Within HSE06, CsCaHF2 [P4/mmm] is found to have an average volume per atom of 19.0 Å³ per atom.
Within PBEsol, Sc2Ti2SiGe [Imma] is found to have an average volume per atom of 17.8 Å³ per atom.
Within PBEsol, LaZrSi [P4/nmm] is found to have an average volume per atom of 24.0 Å³ per atom.
Within PET-OMAD-S (machine-learned potential), InAl2As3 [Pmn2_1] is found to have an average volume per atom of 24.5 Å³ per atom.
Within r2SCAN, CsRbCd2P2 [P-3m1] is found to have an average volume per atom of 31.4 Å³ per atom.
Within MACE-MPA-0 (machine-learned potential), Li9SiGe2 [Immm] is found to have an average volume per atom of 15.1 Å³ per atom.
YInV2O8 [I-4m2] was studied in r2SCAN, where its average volume per atom equals 12.8 Å³ per atom.
Sr2Mg5Ag5 [Pmmm] was studied in WC, where its average volume per atom equals 23.0 Å³ per atom.
Nb2MoS5Se [Cm] was studied in rVV10, where its average volume per atom equals 19.9 Å³ per atom.
NbCoSi [R-3m] was studied in r2SCAN, where its average volume per atom equals 15.1 Å³ per atom.
Within rMS-RPBEl, Ti6AlCdP [P-62c] is found to have an average volume per atom of 16.9 Å³ per atom.
Within PBEsol, Pb8Se3Te4S [Pm] is found to have an average volume per atom of 30.7 Å³ per atom.
Within SOGGA11, Mg6Zr3Sc5 [Amm2] is found to have an average volume per atom of 24.8 Å³ per atom.
VSn3Se8 [P-3m1] was studied in BEEF-vdW, where its average volume per atom equals 26.5 Å³ per atom.
Hf2Ti4SiGeO16 [Immm] was studied in SevenNet-0 (machine-learned potential), where its average volume per atom equals 10.8 Å³ per atom.
Within PET-OMAD-S (machine-learned potential), KNaC2 [Pnma] is found to have an average volume per atom of 18.9 Å³ per atom.
Within r2SCAN, ZnGa2SnN4 [Pmm2] is found to have an average volume per atom of 12.5 Å³ per atom.
SrCa5Zn6 [Cmmm] was studied in PET-OMat-S (machine-learned potential), where its average volume per atom equals 25.9 Å³ per atom.
CaNi4Ge6 [I-42m] was studied in SevenNet-l3i5 (machine-learned potential), where its average volume per atom equals 16.0 Å³ per atom.
Within WC, B2 potassium fluoride is found to have an average volume per atom of 16.2 Å³ per atom. Measurements on KF (Fm-3m) find a volume of 19.11 Å³/atom (diffraction).
Within HSE06, Cd4HgSSe4 [Imm2] is found to have an average volume per atom of 28.4 Å³ per atom.
Within PBEsol, HfFeNi4 [R3m] is found to have an average volume per atom of 12.1 Å³ per atom.
Within EAM (force field), Pt3Ag2 [P-3m1] is found to have an average volume per atom of 15.4 Å³ per atom.
Within PBEsol, Ba4Cu8TeSe7 [Pm] is found to have an average volume per atom of 21.3 Å³ per atom.